Computed values

With PBEsol+U, we obtain for Sr2TiGeO6 (Fm-3m, #225) an atomic volume of 11 Å³/atom. With non-SCC DFTB+LJ (tight binding), we obtain for h-BN (P63/mmc) (+2.25% shear strain between [11-20] and [1-100]) a conduction-band effective mass of 0.58 m_e. With DFT-PBEsol, we obtain for HfCrSb2 (P-3m1, #164) (+1% equibiaxial strain in (0001)) a unit-cell parameter a of 4.033 Å, a unit-cell parameter c of 6.181 Å, a ρ of 9.040 g/cc, an average nearest-neighbor distance of 2.747 Å, a d_min(Hf–first shell) of 2.902 Å and a distance from Hf to its farthest first-shell neighbor of 3.090 Å. With vdW-DF2, we obtain for Si2GeO6 (C2, #5) (-3% equibiaxial strain in (001)) a conduction-band effective mass of 0.57 m_e. With GFN1-xTB (tight binding), we obtain for SiSn (R-3m) (remark: without LO-TO splitting) a highest optical phonon frequency at Γ of 476 cm⁻¹. With GFN1-xTB (tight binding), we obtain for 27R-carborundum (R3m, #160) (+4.5% uniaxial deformation along [0001], cell otherwise fixed) a calculated minimum vertical band gap of 3.055 eV. Experimentally, unstrained SiC (3C, F-43m) has a smallest direct gap of 6.0 eV (298 K). Calculations on potassium tetrafluoroaurate(III) (KAuF4) (I4/mcm, #140) with DFT-PBE yield a formation energy per atom of -1.8 eV per atom. With DFT-PBEsol, we obtain for a sheet of HfVS4 (-1.6% uniaxial strain in its plane, at right angles to a shortest lattice vector) a near-Fermi-level density of states (DOS, window half-width ≈ 0.2 eV) of 0.474 states/eV per atom, a spin polarization ratio near the Fermi energy of 71.17 %, a maximum local spin moment of 0.952 μB, an E(ε) − E(0) of 2.148 meV/atom and a uniaxial stress as force per unit width (positive for tension) of -1.239 N/m. Calculations on yttrium hexaboride (YB6) (Pm-3m, #221) with revTPSS yield a near-Fermi-level density of states (DOS, window half-width ≈ 0.2 eV) of 0.120 states/eV per atom. Calculations on anatase HfO2 (I41/amd) (+1% biaxial strain in the (001) plane) with DFT-PBEsol yield an out-of-plane strain ε_⊥ for the (001) orientation of -1.225 %. Calculations on HfPtS4 (P2/m, #10) (uniaxial strain ε = -1.6% along [001]) with PBE+D3(BJ) yield a conduction-band effective mass of 0.43 m_e. Calculations on a 2D form of indium(II) selenide (InSe) (uniaxial strain of -1.6% in the sheet plane, transverse to the shortest primitive vector) with HSE06@PBE yield a calculated E_g of 2.1 eV. With DFT (LDA), we obtain for L12 Pt3In (Pm-3m, #221) a polycrystalline Poisson's ratio ν (Hill average) of 0.354, a longitudinal wave speed c_L in a polycrystal of 4.351 km/s, a polycrystalline shear wave velocity of 2.067 km/s and a Θ_D (elastic) of 276.6 K. Measurements on Pt3In (Pm-3m) find a Debye temperature of 272 K (Cu3Au type, calorimetric, extrapolated to 0 K). With PET-MAD-S 1.6+D3(BJ) (machine-learned potential), we obtain for anatase TiO2 (I41/amd) (+2% biaxial strain in the (001) plane) an atomic volume of 11 Å³/atom. In experiments on unstrained TiO2 (I41/amd), the volume is 11.35 Å³/atom (298 K, diffraction). With PBE+D3(BJ), we obtain for Hf3PtS3Se5 (P3m1, #156) an atomic volume of 22 Å³/atom. With LAK, we obtain for Ge2ZnO3 (C2/m, #12) a calculated E_g of 2.4 eV. With DFT-PBE, we obtain for MgMnTe2 (P-4m2, #115) (uniaxial strain ε = -1.2% along [001]) a largest normal-mode wavenumber at the simulation cell's Brillouin-zone center of 249.5 cm⁻¹, a maximum local spin moment of 4.163 μB, an E(ε) − E(0) of 0.305 meV/atom and an applied uniaxial stress (σ > 0 for tension) of -0.243 GPa. Calculations on Sr2ZrRuO6 (C2/m) (-0.8% uniaxial strain along [001]) with DFT-PBE yield a near-Fermi-level density of states (DOS, window half-width ≈ 0.2 eV) of 0.272 states/eV per atom, a spin polarization ratio near the Fermi energy of -98.87 %, a maximum local spin moment of 1.408 μB, an E(ε) − E(0) of 0.587 meV/atom and an applied uniaxial stress (σ > 0 for tension) of -1.631 GPa. With DFT-PBE, we obtain for LaMnCu (Imma, #74) (remark: not the ground state) a near-Fermi-level density of states (DOS, window half-width ≈ 0.2 eV) of 1.265 states/eV per atom, a spin polarization ratio near the Fermi energy of -39.79 % and a maximum local spin moment of 3.037 μB. Calculations on Ti3C2F (P-4m2, #115) (+1.12% [100]/[001] shear strain) with DFT-r2SCAN yield a near-Fermi-level density of states (DOS, window half-width ≈ 0.2 eV) of 0.747 states/eV per atom, an E(ε) − E(0) of 0.248 meV/atom and a shearing stress (τ) of 0.614 GPa. With DFT (LDA), we obtain for Al3AsSb2 (Imm2) (+1.6% biaxial strain in the (001) plane) a distance from Sb to its farthest first-shell neighbor of 2.669 Å and an out-of-plane strain ε_⊥ for the (001) orientation of -1.682 %. With r²SCAN+rVV10, we obtain for InGaO3 (R-3) (remark: without LO-TO splitting) a highest optical phonon frequency at Γ of 667 cm⁻¹. With PBE+D3(BJ), we obtain for tungsten(IV) sulfide (WS2) (P6_3/mmc, #194) (+0.8% equibiaxial strain in (0001)) an atomic volume of 18 Å³/atom. Experiment gives unstrained WS2 (P63/mmc) a volume of 17.68 Å³/atom (diffraction). With DFT-PBE, we obtain for B2 CoFe (Pm-3m, #221) an atomic volume of 12 Å³/atom. When it is measured, the volume is 11.66 Å³/atom (diffraction). Calculations on InMnO3 (Pnma, #62) with DFT-PBEsol yield a ρ of 6.793 g/cc, an average nearest-neighbor distance of 2.014 Å, a unit-cell parameter a of 5.362 Å, a b-axis length of 7.709 Å, a unit-cell parameter c of 5.152 Å and a mean bond length between the Mn site and its 6 nearest neighbours of 1.997 Å. Calculations on Pb3N2P2 (Pm) with MACE-MPA-0 (machine-learned potential) (remark: doubtful: it relaxed to a cell whose proportions differ from the given one's by over 8%; without LO-TO splitting) yield a highest optical phonon frequency at Γ of 490 cm⁻¹. Calculations on Pb3GeO4 (Cm, #8) with rev-vdW-DF2 yield a calculated E_g of 1.5 eV. Calculations on SrCdPF (P4/nmm, #129) with rVV10 yield a K_0 of 55 GPa. With optB86b-vdW, we obtain for Mn2NiPd (P4/mmm, #123) a near-Fermi-level density of states (DOS, window half-width ≈ 0.4 eV) of 0.705 states/eV per atom and a maximum local spin moment of 3.466 μB. With DFT-PBE, we obtain for LaPb2NbO6 (Pmm2) a calculated minimum vertical band gap of 2.094 eV. With PW91, we obtain for a 2D form of WSSe (remark: doubtful) an electron affinity χ of 4.2 eV. Calculations on ZrVCN (P4/mmm, #123) with DFT-PBEsol (remark: doubtful) yield a K_0 of 276 GPa.